Relaxed structures from a DFT study of Ge on S's site in Sb2S3 (Pnma)

They can include metastable forms and reference structures, such as a clean host or a free molecule. Learned potentials proposed many of the starting structures, and made any amorphous part.

A periodic cell (GeS35Sb24, charge -2), relaxed in r2SCAN+rVV10:
60
Lattice="0 0 -11.2231 0 -11.4668 0 -11.522 0 0" pbc="T T T"
Sb -7.733 -10.254 -11.16
Sb -3.829 -10.262 -11.187
Sb -0.022 -10.231 -11.192
Sb -5.751 -6.937 -10.52
Sb -9.674 -6.842 -10.355
Sb -1.835 -6.837 -10.354
S -9.629 -1.488 -10.194
S -5.785 -1.48 -10.218
S -1.935 -1.494 -10.191
S -9.604 -9.154 -9.435
S -1.925 -9.156 -9.45
S -5.745 -9.103 -9.33
Sb -0.015 -2.675 -8.959
Sb -3.87 -2.556 -8.925
Sb -7.696 -2.545 -8.914
S -7.711 -6.188 -8.666
S -3.791 -6.191 -8.661
S 0 -6.125 -8.743
S -0.016 -0.604 -7.444
S -7.688 -0.511 -7.445
S -3.862 -0.524 -7.445
Sb -7.664 -8.213 -7.214
Sb -3.822 -8.218 -7.214
Sb -11.495 -8.536 -6.82
S -9.612 -3.466 -6.665
S -1.918 -3.464 -6.672
S -5.769 -3.438 -6.664
S -9.579 -7.169 -5.851
S -5.74 -7.165 -5.905
S -1.88 -7.175 -5.857
Sb -5.792 -1.16 -5.711
Sb -1.88 -1.143 -5.653
Sb -9.715 -1.118 -5.629
Sb -11.508 -4.554 -5.001
Sb -3.825 -4.559 -4.867
Sb -7.699 -4.544 -4.895
Ge -11.52 -10.251 -4.68
S -7.665 -10.097 -4.561
S -3.902 -10.095 -4.566
S -0.01 -2.255 -3.991
S -7.676 -2.282 -3.905
S -3.85 -2.287 -3.906
Sb -1.966 -8.974 -3.369
Sb -9.579 -8.962 -3.346
Sb -5.78 -9.009 -3.265
S -9.611 -5.157 -3.168
S -1.897 -5.162 -3.161
S -5.756 -5.205 -3.135
S -5.768 -10.982 -1.713
S -9.577 -10.919 -1.689
S -1.946 -10.926 -1.706
Sb -9.564 -3.152 -1.628
Sb -5.746 -3.172 -1.641
Sb -1.922 -3.16 -1.619
S 0.001 -7.984 -0.954
S -7.61 -8.009 -0.913
S -3.912 -8.012 -0.939
S -11.495 -4.269 -0.4
S -7.673 -4.287 -0.383
S -3.806 -4.292 -0.376

A periodic cell (GeS35Sb24), relaxed in r2SCAN+rVV10 with forces of up to 0.15 eV/Å left:
60
Lattice="0 0 -11.2231 0 -11.4668 0 -11.522 0 0" pbc="T T T"
Sb -3.837 -10.301 -11.216
Sb -7.561 -10.141 -11.171
Sb -9.586 -6.876 -10.458
Sb -5.749 -6.843 -10.459
Sb -1.93 -6.895 -10.434
S -9.642 -1.411 -10.184
S -5.803 -1.42 -10.184
S -1.955 -1.442 -10.156
S -5.863 -9.197 -9.489
S -9.589 -9.117 -9.416
S -1.88 -9.11 -9.304
Sb -7.72 -2.512 -8.912
Sb -3.877 -2.538 -8.907
Sb -0.013 -2.534 -8.925
S -7.664 -6.206 -8.668
S -3.888 -6.278 -8.625
S -11.496 -6.233 -8.64
Sb -11.512 -8.356 -7.407
S -7.695 -0.512 -7.387
S -3.863 -0.537 -7.377
S -0.009 -0.533 -7.357
Sb -7.614 -8.255 -7.233
Sb -3.808 -8.318 -7.138
S -9.61 -3.498 -6.629
S -5.779 -3.456 -6.618
S -1.93 -3.471 -6.636
S -9.531 -7.16 -5.967
S -1.864 -7.353 -5.878
S -5.731 -7.186 -5.841
Sb -5.78 -1.187 -5.658
Sb -9.658 -1.194 -5.612
Sb -1.921 -1.205 -5.609
Sb -11.518 -4.587 -4.933
Sb -7.689 -4.554 -4.848
Sb -3.843 -4.579 -4.85
S -7.592 -10.051 -4.549
S -3.833 -10.078 -4.535
Ge -11.275 -10.462 -4.182
S -3.846 -2.31 -3.871
S -0.018 -2.316 -3.935
S -7.692 -2.3 -3.836
Sb -9.459 -8.582 -3.733
Sb -5.71 -8.874 -3.402
Sb -1.891 -8.908 -3.33
S -9.629 -5.183 -3.118
S -5.753 -5.207 -3.09
S -1.911 -5.219 -3.12
S -10.068 -10.951 -2.146
S -5.71 -10.873 -1.691
S -2.019 -10.923 -1.714
Sb -9.61 -3.177 -1.578
Sb -5.761 -3.18 -1.602
Sb -1.92 -3.231 -1.576
S -0.043 -7.954 -0.939
S -7.658 -7.913 -0.94
S -3.83 -7.979 -0.837
S -11.513 -4.306 -0.294
S -7.681 -4.273 -0.323
S -3.833 -4.3 -0.305
Sb -0.017 -10.307 -0.182

A periodic cell (GeS35Sb24, charge +2), relaxed in r2SCAN+rVV10 with forces of up to 0.28 eV/Å left:
60
Lattice="0 0 -11.2231 0 -11.4668 0 -11.522 0 0" pbc="T T T"
Sb -0.049 -10.413 -11.162
Sb -9.575 -6.918 -10.48
Sb -5.81 -6.926 -10.512
Sb -2.039 -6.873 -10.361
S -9.661 -1.462 -10.226
S -5.814 -1.445 -10.187
S -1.98 -1.45 -10.206
S -9.637 -9.192 -9.473
S -5.817 -9.224 -9.533
S -1.899 -9.17 -9.417
Sb -3.891 -2.554 -8.937
Sb -7.721 -2.547 -8.905
Sb -0.06 -2.523 -8.921
S -7.67 -6.282 -8.748
S -3.88 -6.307 -8.677
S -0.03 -6.296 -8.658
Sb -0.107 -8.417 -7.399
S -7.741 -0.538 -7.391
S -3.87 -0.55 -7.397
S -0.041 -0.51 -7.402
Sb -7.58 -8.379 -7.335
Sb -3.832 -8.375 -7.129
S -5.802 -3.452 -6.651
S -9.638 -3.409 -6.628
S -1.952 -3.439 -6.644
S -9.539 -7.188 -6.087
S -1.899 -7.362 -5.899
S -5.758 -7.231 -5.947
Sb -5.79 -1.189 -5.651
Sb -9.635 -1.16 -5.624
Sb -1.974 -1.19 -5.635
Sb -3.871 -4.59 -4.873
Sb -0.061 -4.558 -4.908
Sb -7.693 -4.496 -4.907
S -3.798 -10.117 -4.552
S -7.639 -10.032 -4.594
S -7.716 -2.255 -3.894
S -3.874 -2.312 -3.911
S -0.053 -2.322 -3.878
Sb -8.669 -7.812 -3.815
Sb -5.706 -9.007 -3.419
Sb -2.041 -8.899 -3.128
S -9.678 -5.165 -3.15
S -5.787 -5.215 -3.142
S -1.958 -5.249 -3.141
Ge -10.735 -9.281 -3.047
S -9.778 -10.971 -1.835
S -5.801 -10.994 -1.777
S -1.959 -11.001 -1.756
Sb -5.776 -3.231 -1.595
Sb -1.935 -3.238 -1.603
Sb -9.633 -3.185 -1.502
S -11.491 -8.143 -1.066
S -3.825 -8.08 -1.001
S -7.733 -8.02 -0.943
S -7.695 -4.344 -0.323
S -3.856 -4.329 -0.322
S -0.018 -4.335 -0.313
Sb -3.927 -10.383 -0.065
Sb -7.716 -10.322 -0.053

A periodic cell (GeS35Sb24, charge -1, atomic moments summing to 0.5 μB), relaxed in r2SCAN+rVV10:
60
Lattice="0 0 -11.2231 0 -11.4668 0 -11.522 0 0" pbc="T T T"
Sb -7.708 -10.279 -11.2
Sb -3.837 -10.279 -11.206
Sb -9.616 -6.885 -10.398
Sb -5.755 -6.908 -10.432
Sb -1.905 -6.886 -10.396
S -9.641 -1.476 -10.195
S -5.793 -1.467 -10.21
S -1.947 -1.485 -10.191
S -9.622 -9.161 -9.414
S -1.905 -9.162 -9.403
S -5.754 -9.131 -9.333
Sb -3.872 -2.555 -8.927
Sb -0.024 -2.625 -8.934
Sb -7.709 -2.541 -8.921
S -0.002 -6.208 -8.666
S -7.709 -6.212 -8.64
S -3.805 -6.208 -8.633
S -0.025 -0.577 -7.433
S -7.699 -0.511 -7.432
S -3.875 -0.525 -7.434
Sb -3.842 -8.256 -7.198
Sb -7.652 -8.249 -7.19
Sb -11.496 -8.307 -7.121
S -9.615 -3.461 -6.663
S -1.933 -3.461 -6.667
S -5.778 -3.436 -6.645
S -9.592 -7.173 -5.875
S -5.746 -7.176 -5.879
S -1.878 -7.217 -5.852
Sb -5.793 -1.156 -5.681
Sb -1.921 -1.16 -5.661
Sb -9.672 -1.148 -5.657
Sb -7.699 -4.553 -4.892
Sb -3.841 -4.559 -4.881
Sb -0.005 -4.563 -4.936
Ge -0.012 -10.2 -4.742
S -7.668 -10.057 -4.556
S -3.915 -10.074 -4.568
S -0.019 -2.256 -3.962
S -7.699 -2.285 -3.902
S -3.855 -2.286 -3.907
Sb -9.583 -8.887 -3.37
Sb -1.976 -8.928 -3.384
Sb -5.78 -8.954 -3.324
S -9.624 -5.18 -3.152
S -5.765 -5.195 -3.133
S -1.911 -5.178 -3.147
S -9.589 -10.888 -1.747
S -5.767 -10.932 -1.72
S -1.943 -10.907 -1.742
Sb -9.594 -3.188 -1.604
Sb -5.755 -3.178 -1.621
Sb -1.92 -3.185 -1.597
S -7.631 -7.989 -0.871
S -3.883 -7.99 -0.881
S -0.003 -7.983 -0.949
S -11.512 -4.308 -0.355
S -7.676 -4.29 -0.36
S -3.823 -4.298 -0.357
Sb -0.01 -10.259 -0.017

A periodic cell (GeS35Sb24, charge +1, atomic moments summing to 0.5 μB), relaxed in r2SCAN+rVV10 with forces of up to 0.17 eV/Å left:
60
Lattice="0 0 -11.2231 0 -11.4668 0 -11.522 0 0" pbc="T T T"
Sb -3.949 -10.187 -11.211
Sb -9.576 -6.877 -10.495
Sb -5.754 -6.852 -10.472
Sb -1.939 -6.872 -10.491
S -9.617 -1.413 -10.18
S -5.778 -1.408 -10.171
S -1.938 -1.409 -10.183
S -5.749 -9.241 -9.565
S -9.601 -9.149 -9.469
S -1.925 -9.139 -9.462
Sb -7.694 -2.53 -8.92
Sb -3.843 -2.531 -8.922
Sb -0.016 -2.51 -8.944
S -7.641 -6.298 -8.692
S -3.864 -6.269 -8.693
S -0.001 -6.245 -8.705
Sb -11.51 -8.308 -7.361
S -7.695 -0.545 -7.351
S -3.831 -0.545 -7.356
S -0.001 -0.527 -7.346
Sb -3.85 -8.303 -7.172
Sb -7.662 -8.309 -7.134
S -9.599 -3.509 -6.621
S -5.754 -3.461 -6.61
S -1.904 -3.507 -6.624
S -1.905 -7.259 -5.945
S -9.603 -7.248 -5.945
S -5.748 -7.175 -5.89
Sb -9.601 -1.248 -5.621
Sb -5.764 -1.204 -5.619
Sb -1.914 -1.24 -5.635
Sb -11.507 -4.654 -4.906
Sb -7.657 -4.587 -4.866
Sb -3.834 -4.586 -4.858
S -3.892 -10.007 -4.563
S -7.719 -9.971 -4.544
S -11.517 -2.387 -3.907
S -7.683 -2.325 -3.866
S -3.83 -2.321 -3.867
Ge -0.058 -10.868 -3.753
Sb -1.962 -8.78 -3.474
Sb -5.784 -8.866 -3.357
Sb -9.616 -8.768 -3.335
S -9.586 -5.251 -3.112
S -5.748 -5.215 -3.095
S -1.91 -5.246 -3.111
S -1.723 -10.91 -1.953
S -9.687 -10.886 -1.868
S -5.782 -10.895 -1.76
Sb -9.586 -3.234 -1.594
Sb -5.746 -3.194 -1.591
Sb -1.9 -3.229 -1.596
S -11.511 -7.956 -0.971
S -7.682 -7.973 -0.986
S -3.854 -7.953 -0.983
S -11.5 -4.311 -0.297
S -7.653 -4.297 -0.304
S -3.827 -4.293 -0.304
Sb -11.516 -10.23 -0.006
Sb -7.654 -10.248 -0.035

A periodic cell (GeS35Sb24, charge +4), relaxed in r2SCAN+rVV10 with forces of up to 0.11 eV/Å left:
60
Lattice="0 0 -11.2231 0 -11.4668 0 -11.522 0 0" pbc="T T T"
Sb 0.001 -10.224 -10.988
Sb -9.628 -6.859 -10.524
Sb -1.885 -6.859 -10.52
Sb -5.763 -6.705 -10.317
S -9.604 -1.418 -10.222
S -5.785 -1.35 -10.177
S -1.952 -1.413 -10.223
S -5.764 -9.23 -9.766
S -9.56 -9.162 -9.536
S -1.962 -9.151 -9.521
Sb -7.696 -2.519 -8.962
Sb -3.846 -2.509 -8.965
Sb -0.013 -2.498 -8.953
S -11.52 -6.244 -8.783
S -7.643 -6.28 -8.708
S -3.892 -6.269 -8.709
S -7.691 -0.499 -7.374
S -3.836 -0.493 -7.381
S -0.006 -0.458 -7.449
Sb -11.516 -8.276 -7.323
Sb -3.826 -8.314 -7.068
Sb -7.676 -8.32 -7.048
S -9.645 -3.44 -6.625
S -5.752 -3.427 -6.599
S -1.863 -3.441 -6.618
S -9.636 -7.179 -5.986
S -1.874 -7.19 -5.985
S -5.744 -7.136 -5.888
Sb -9.53 -1.152 -5.783
Sb -1.99 -1.141 -5.791
Sb -5.766 -1.221 -5.506
Sb -11.505 -4.596 -4.868
Sb -7.646 -4.537 -4.875
Sb -3.846 -4.535 -4.874
S -7.712 -9.891 -4.563
S -3.852 -9.893 -4.561
S -7.7 -2.265 -3.895
S -3.823 -2.269 -3.886
S -0.006 -2.307 -3.599
Ge -11.518 -11.411 -3.523
Sb -5.778 -8.794 -3.371
Sb -9.47 -8.829 -3.077
Sb -2.081 -8.847 -3.085
S -9.584 -5.229 -3.119
S -5.756 -5.189 -3.123
S -1.915 -5.228 -3.119
S -9.748 -11.059 -1.92
S -1.784 -11.067 -1.925
S -5.769 -10.93 -1.856
Sb -5.745 -3.195 -1.581
Sb -1.917 -3.232 -1.557
Sb -9.567 -3.236 -1.546
S -7.854 -8.112 -1.279
S -3.674 -8.116 -1.277
S -0.006 -8.017 -0.948
S -11.497 -4.309 -0.283
S -7.607 -4.316 -0.258
S -3.876 -4.306 -0.265
Sb -7.571 -10.336 -0.07
Sb -3.956 -10.328 -0.069

A periodic cell (GeS35Sb24, charge +3, atomic moments summing to 0.5 μB), relaxed in r2SCAN+rVV10 with forces of up to 0.11 eV/Å left:
60
Lattice="0 0 -11.2231 0 -11.4668 0 -11.522 0 0" pbc="T T T"
Sb -11.518 -10.217 -11.01
Sb -9.599 -6.858 -10.511
Sb -1.919 -6.854 -10.496
Sb -5.776 -6.76 -10.373
S -9.613 -1.424 -10.223
S -5.783 -1.372 -10.193
S -1.943 -1.415 -10.226
S -5.755 -9.242 -9.706
S -9.58 -9.162 -9.524
S -1.948 -9.153 -9.506
Sb -7.697 -2.526 -8.963
Sb -3.841 -2.512 -8.962
Sb -0.015 -2.503 -8.956
S 0.001 -6.249 -8.762
S -7.64 -6.311 -8.719
S -3.896 -6.3 -8.72
S -7.695 -0.529 -7.375
S -3.832 -0.513 -7.38
S -0.006 -0.484 -7.426
Sb -11.512 -8.267 -7.301
Sb -3.833 -8.336 -7.057
Sb -7.664 -8.351 -7.036
S -9.626 -3.466 -6.635
S -1.881 -3.464 -6.626
S -5.752 -3.434 -6.616
S -9.611 -7.183 -5.978
S -1.884 -7.202 -5.967
S -5.748 -7.138 -5.902
Sb -9.567 -1.191 -5.732
Sb -1.963 -1.179 -5.738
Sb -5.769 -1.207 -5.565
Sb -11.505 -4.633 -4.867
Sb -7.645 -4.55 -4.89
Sb -3.843 -4.549 -4.891
S -7.734 -9.884 -4.551
S -3.846 -9.876 -4.542
S -7.696 -2.285 -3.9
S -3.824 -2.288 -3.893
S -11.516 -2.304 -3.778
Ge -11.506 -11.258 -3.493
Sb -5.792 -8.799 -3.335
Sb -9.553 -8.786 -3.114
Sb -2.03 -8.785 -3.111
S -9.573 -5.26 -3.126
S -1.925 -5.258 -3.125
S -5.753 -5.196 -3.129
S -9.73 -10.999 -1.9
S -1.788 -10.998 -1.926
S -5.772 -10.909 -1.831
Sb -9.583 -3.252 -1.591
Sb -5.745 -3.196 -1.596
Sb -1.905 -3.246 -1.598
S -7.793 -8.059 -1.178
S -3.73 -8.068 -1.189
S -0.004 -8.011 -0.955
S -11.499 -4.322 -0.307
S -7.622 -4.31 -0.29
S -3.854 -4.298 -0.294
Sb -7.58 -10.291 -0.043
Sb -3.944 -10.286 -0.041

A periodic cell (GeS35Sb24, charge -2), relaxed in r2SCAN+rVV10 with forces of up to 0.12 eV/Å left:
60
Lattice="0 0 -11.2231 0 -11.4668 0 -11.522 0 0" pbc="T T T"
Sb -0.003 -10.362 -11.2
Sb -9.666 -6.949 -10.757
Sb -1.842 -6.943 -10.747
Sb -5.748 -6.806 -10.224
S -5.791 -1.484 -10.15
S -9.59 -1.473 -10.138
S -1.987 -1.473 -10.143
S -9.583 -9.101 -9.502
S -1.924 -9.11 -9.512
S -5.753 -9.14 -9.42
S -11.515 -6.197 -8.85
Sb -7.697 -2.61 -8.888
Sb -3.873 -2.607 -8.902
Sb -0.024 -2.55 -8.901
S -7.599 -6.168 -8.587
S -3.897 -6.178 -8.588
S -7.685 -0.57 -7.385
S -3.867 -0.566 -7.39
S -0.016 -0.524 -7.391
Sb -11.507 -8.15 -7.315
Sb -7.684 -8.21 -7.191
Sb -3.809 -8.214 -7.161
S -5.766 -3.456 -6.569
S -9.614 -3.443 -6.612
S -1.919 -3.445 -6.612
S -9.612 -7.135 -5.928
S -1.862 -7.125 -5.917
S -5.731 -7.23 -5.786
Sb -9.603 -1.167 -5.629
Sb -1.95 -1.17 -5.641
Sb -5.781 -1.113 -5.605
Sb -7.656 -4.558 -4.881
Sb -3.871 -4.554 -4.886
Sb -0.002 -4.57 -4.832
S -7.642 -10.161 -4.642
S -3.908 -10.14 -4.623
S -0.004 -10.016 -4.541
S -7.709 -2.289 -3.884
S -3.831 -2.289 -3.877
S -0.006 -2.289 -3.864
Sb -5.781 -9.043 -3.44
Sb -9.667 -8.947 -3.211
Sb -1.858 -8.941 -3.208
S -9.599 -5.198 -3.09
S -5.76 -5.172 -3.112
S -1.914 -5.195 -3.09
S -9.567 -11.008 -1.752
S -5.761 -10.992 -1.736
S -1.947 -11.001 -1.746
Sb -9.574 -3.173 -1.583
Sb -1.92 -3.166 -1.593
Sb -5.75 -3.143 -1.58
Ge -11.519 -8.012 -1.207
S -7.664 -8.024 -1.039
S -3.851 -8.026 -1.04
S -7.648 -4.29 -0.34
S -3.842 -4.283 -0.343
S -11.504 -4.24 -0.308
Sb -7.673 -10.259 -0.03
Sb -3.851 -10.256 -0.019

A periodic cell (GeS35Sb24), relaxed in r2SCAN+rVV10 with forces of up to 0.16 eV/Å left:
60
Lattice="0 0 -11.2231 0 -11.4668 0 -11.522 0 0" pbc="T T T"
Sb -7.878 -10.144 -11.156
Sb -0.38 -10.448 -10.929
Sb -9.678 -6.869 -10.666
Sb -5.78 -6.865 -10.424
Sb -2.002 -7.02 -10.265
S -5.757 -1.47 -10.193
S -1.966 -1.541 -10.161
S -9.582 -1.443 -10.183
S -5.785 -9.163 -9.463
S -9.591 -9.05 -9.427
S -2.045 -9.303 -9.309
Sb -11.499 -2.573 -8.91
Sb -7.685 -2.561 -8.927
Sb -3.878 -2.637 -8.927
S -0.074 -6.255 -8.71
S -7.552 -6.148 -8.668
S -3.765 -6.305 -8.64
Sb -7.614 -8.227 -7.353
S -3.827 -0.59 -7.402
S -11.5 -0.545 -7.415
S -7.649 -0.545 -7.407
Sb -0.043 -8.274 -7.202
Sb -3.822 -8.385 -6.932
S -9.567 -3.46 -6.641
S -5.732 -3.471 -6.594
S -1.88 -3.452 -6.633
S -9.577 -7.138 -6.029
S -5.698 -7.159 -5.877
S -1.863 -7.194 -5.826
Sb -9.559 -1.194 -5.662
Sb -1.902 -1.19 -5.661
Sb -5.711 -1.165 -5.644
Sb -3.832 -4.555 -4.869
Sb -7.632 -4.54 -4.869
Sb -11.507 -4.55 -4.843
S -7.703 -10.074 -4.652
S -3.967 -10.071 -4.605
S -11.457 -9.992 -4.607
S -11.5 -2.281 -3.878
S -7.66 -2.287 -3.875
S -3.794 -2.281 -3.892
Sb -9.546 -8.667 -3.723
Sb -5.786 -8.946 -3.39
Sb -1.729 -8.936 -3.104
S -9.567 -5.174 -3.102
S -5.721 -5.191 -3.117
S -1.875 -5.226 -3.102
S -5.912 -10.957 -1.813
S -1.969 -11.061 -1.722
S -9.869 -10.348 -1.632
Sb -9.556 -3.162 -1.58
Sb -5.696 -3.182 -1.569
Sb -1.871 -3.212 -1.59
Ge -11.236 -8.352 -1.205
S -3.859 -8.093 -1.034
S -7.662 -7.871 -0.901
S -11.457 -4.293 -0.32
S -7.619 -4.287 -0.337
S -3.78 -4.333 -0.324
Sb -4.091 -10.362 -0.137

A periodic cell (GeS35Sb24, charge -1, atomic moments summing to 0.6 μB), relaxed in r2SCAN+rVV10:
60
Lattice="0 0 -11.2231 0 -11.4668 0 -11.522 0 0" pbc="T T T"
Sb -9.642 -6.886 -10.566
Sb -1.831 -6.923 -10.581
Sb -5.737 -6.864 -10.363
S -5.789 -1.465 -10.165
S -1.983 -1.465 -10.151
S -9.593 -1.448 -10.149
S -5.758 -9.17 -9.47
S -9.618 -9.115 -9.488
S -1.907 -9.135 -9.471
Sb -7.7 -2.589 -8.911
Sb -3.871 -2.588 -8.909
Sb -0.021 -2.542 -8.92
S -11.518 -6.192 -8.766
S -7.609 -6.207 -8.664
S -3.881 -6.216 -8.66
S -7.681 -0.568 -7.377
S -3.865 -0.558 -7.383
S -0.015 -0.527 -7.387
Sb -11.507 -8.222 -7.275
Sb -7.677 -8.245 -7.195
Sb -3.82 -8.247 -7.189
S -9.609 -3.459 -6.612
S -5.762 -3.47 -6.572
S -1.922 -3.459 -6.617
S -5.74 -7.197 -5.857
S -1.887 -7.167 -5.922
S -9.591 -7.149 -5.948
Sb -1.946 -1.19 -5.651
Sb -9.615 -1.191 -5.634
Sb -5.79 -1.151 -5.612
Sb -7.664 -4.558 -4.872
Sb -3.861 -4.557 -4.869
Sb -11.52 -4.576 -4.83
S -7.617 -10.112 -4.631
S -3.882 -10.077 -4.593
S -0.01 -10.036 -4.585
S -7.7 -2.292 -3.874
S -3.831 -2.3 -3.86
S -0.006 -2.3 -3.865
Sb -5.781 -8.98 -3.394
Sb -1.876 -8.99 -3.268
Sb -9.67 -8.938 -3.279
S -9.598 -5.204 -3.092
S -5.76 -5.193 -3.108
S -1.906 -5.213 -3.087
S -9.586 -10.98 -1.789
S -1.955 -11.019 -1.779
S -5.775 -10.956 -1.747
Sb -9.581 -3.177 -1.588
Sb -5.744 -3.177 -1.577
Sb -1.916 -3.183 -1.594
Ge -11.493 -7.922 -1.222
S -7.707 -8 -1.006
S -3.818 -8.022 -1.009
S -7.66 -4.295 -0.328
S -3.829 -4.3 -0.327
S -11.5 -4.239 -0.294
Sb -7.721 -10.26 -0.037
Sb -3.894 -10.271 -0.024
Sb -0.05 -10.347 -0.042

A periodic cell (GeS35Sb24, charge +2), relaxed in r2SCAN+rVV10:
60
Lattice="0 0 -11.2231 0 -11.4668 0 -11.522 0 0" pbc="T T T"
Ge -0.014 -9.106 -11.098
Sb -5.77 -6.924 -10.631
Sb -9.603 -6.786 -10.366
Sb -1.926 -6.776 -10.354
S -5.773 -1.369 -10.168
S -9.603 -1.383 -10.104
S -1.952 -1.389 -10.092
S -9.731 -9.17 -9.565
S -5.771 -9.187 -9.604
S -1.821 -9.158 -9.56
S -7.703 -6.247 -8.782
S -3.83 -6.242 -8.758
Sb -7.647 -2.466 -8.848
Sb -3.89 -2.472 -8.849
Sb -0.007 -2.509 -8.841
S -0.012 -6.168 -8.652
S -11.519 -0.501 -7.328
S -7.66 -0.461 -7.327
S -3.855 -0.468 -7.322
Sb -11.511 -8.268 -7.155
Sb -3.852 -8.255 -7.169
Sb -7.676 -8.254 -7.15
S -9.573 -3.403 -6.59
S -5.751 -3.384 -6.574
S -1.924 -3.409 -6.591
S -5.764 -7.072 -6.03
S -9.593 -7.122 -5.932
S -1.924 -7.15 -5.923
Sb -9.594 -1.146 -5.587
Sb -5.75 -1.129 -5.581
Sb -1.913 -1.149 -5.59
Sb -11.503 -4.519 -4.838
Sb -7.668 -4.514 -4.819
Sb -3.821 -4.52 -4.818
S -0.031 -9.988 -4.701
S -7.705 -9.825 -4.596
S -3.863 -9.823 -4.604
S -11.507 -2.261 -3.862
S -7.666 -2.271 -3.815
S -3.833 -2.278 -3.814
Sb -9.667 -8.851 -3.422
Sb -1.901 -8.819 -3.45
Sb -5.77 -8.734 -3.207
S -9.591 -5.185 -3.09
S -5.742 -5.204 -3.068
S -1.89 -5.185 -3.09
S -9.471 -11.02 -2.071
S -2.077 -11.003 -2.07
S -5.772 -10.885 -1.855
Sb -1.9 -3.189 -1.55
Sb -9.577 -3.195 -1.545
Sb -5.738 -3.194 -1.549
S -7.713 -7.995 -1.066
S -3.83 -8.001 -1.087
Sb -0.016 -0.175 -0.73
S -11.498 -4.26 -0.265
S -7.662 -4.266 -0.259
S -3.79 -4.269 -0.259
Sb -7.656 -10.281 -0.098
Sb -3.863 -10.291 -0.131

A periodic cell (GeS35Sb24, charge +1, atomic moments summing to 0.5 μB), relaxed in r2SCAN+rVV10 with forces of up to 0.11 eV/Å left:
60
Lattice="0 0 -11.2231 0 -11.4668 0 -11.522 0 0" pbc="T T T"
Ge -0.016 -9.078 -11.08
Sb -5.772 -6.94 -10.601
Sb -9.585 -6.808 -10.336
Sb -1.972 -6.796 -10.318
S -5.771 -1.391 -10.167
S -9.592 -1.412 -10.112
S -1.959 -1.413 -10.103
S -5.775 -9.226 -9.63
S -9.722 -9.185 -9.538
S -1.819 -9.169 -9.53
Sb -3.889 -2.506 -8.857
Sb -0.008 -2.527 -8.858
Sb -7.646 -2.501 -8.848
S -7.693 -6.278 -8.747
S -3.857 -6.284 -8.722
S -0.009 -6.152 -8.634
S -11.518 -0.517 -7.354
S -7.656 -0.476 -7.349
S -3.847 -0.482 -7.347
Sb -11.512 -8.246 -7.168
Sb -7.68 -8.307 -7.049
Sb -3.862 -8.328 -7.031
S -9.57 -3.406 -6.6
S -5.749 -3.378 -6.582
S -1.919 -3.415 -6.594
S -5.76 -7.062 -5.993
S -9.611 -7.12 -5.908
S -1.897 -7.143 -5.902
Sb -9.579 -1.151 -5.596
Sb -1.901 -1.154 -5.599
Sb -5.738 -1.089 -5.606
S -0.016 -10.019 -4.764
Sb -11.507 -4.533 -4.819
Sb -7.664 -4.494 -4.82
Sb -3.835 -4.503 -4.823
S -7.682 -9.843 -4.626
S -3.912 -9.838 -4.637
S -11.504 -2.26 -3.866
S -3.82 -2.261 -3.823
S -7.674 -2.246 -3.833
Sb -9.824 -8.798 -3.413
Sb -1.719 -8.771 -3.424
Sb -5.782 -8.764 -3.348
S -9.582 -5.166 -3.087
S -5.742 -5.167 -3.069
S -1.893 -5.175 -3.088
S -9.512 -10.993 -2.103
S -2.052 -10.982 -2.103
S -5.775 -10.869 -1.875
Sb -1.892 -3.171 -1.553
Sb -9.577 -3.174 -1.526
Sb -5.734 -3.163 -1.532
S -7.743 -7.974 -1.052
S -3.8 -7.972 -1.056
Sb -0.027 -0.133 -0.748
S -11.492 -4.27 -0.283
S -7.651 -4.266 -0.268
S -3.794 -4.261 -0.272
Sb -3.884 -10.264 -0.156
Sb -7.662 -10.256 -0.127

A periodic cell (GeS35Sb24, charge +4), relaxed in r2SCAN+rVV10 with forces of up to 0.12 eV/Å left:
60
Lattice="0 0 -11.2231 0 -11.4668 0 -11.522 0 0" pbc="T T T"
Sb -11.494 -10.756 -11.051
Sb -5.753 -7.002 -10.643
Sb -9.592 -6.922 -10.308
Sb -1.905 -6.894 -10.272
S -5.796 -1.434 -10.232
S -9.665 -1.535 -10.15
S -1.931 -1.504 -10.143
S -9.704 -9.262 -9.557
S -5.748 -9.176 -9.481
S -1.809 -9.232 -9.538
Sb -7.673 -2.63 -9.039
Sb -3.897 -2.617 -9.041
S -7.786 -6.305 -8.726
S -3.732 -6.288 -8.709
Sb -0.04 -2.615 -8.736
S -11.512 -6.26 -8.595
S -7.651 -0.633 -7.378
S -3.903 -0.626 -7.376
S -0.017 -0.569 -7.338
Sb -7.673 -8.354 -7.175
Sb -3.829 -8.357 -7.195
Sb -11.501 -8.372 -7.121
S -9.608 -3.482 -6.616
S -1.94 -3.482 -6.611
S -5.762 -3.567 -6.505
S -5.75 -7.184 -6.033
S -1.9 -7.265 -5.869
S -9.581 -7.239 -5.868
Sb -5.781 -1.161 -5.723
Sb -9.609 -1.21 -5.588
Sb -1.952 -1.207 -5.585
Sb -0.009 -4.501 -5.04
Sb -7.59 -4.584 -4.881
Sb -3.943 -4.586 -4.873
S -0.005 -10.104 -4.628
S -7.741 -10.03 -4.491
S -3.786 -10.007 -4.498
S -0.013 -2.3 -3.907
S -7.742 -2.377 -3.805
S -3.79 -2.379 -3.789
Sb -9.654 -8.883 -3.432
Sb -1.863 -8.865 -3.437
Sb -5.753 -8.917 -3.165
S -5.763 -5.241 -3.093
S -9.699 -5.219 -3.006
S -1.823 -5.236 -2.995
S -5.746 -10.975 -1.768
S -9.707 -10.85 -1.676
S -1.779 -10.828 -1.676
Ge -11.517 -6.197 -1.707
Sb -5.757 -3.161 -1.586
Sb -9.519 -3.084 -1.629
Sb -1.983 -3.089 -1.632
S -7.658 -8.027 -0.99
S -3.853 -8.026 -1.016
S -11.491 -4.274 -0.319
S -7.675 -4.258 -0.322
S -3.825 -4.25 -0.319
Sb -7.672 -10.32 -0.015
Sb -3.794 -10.306 -0.023
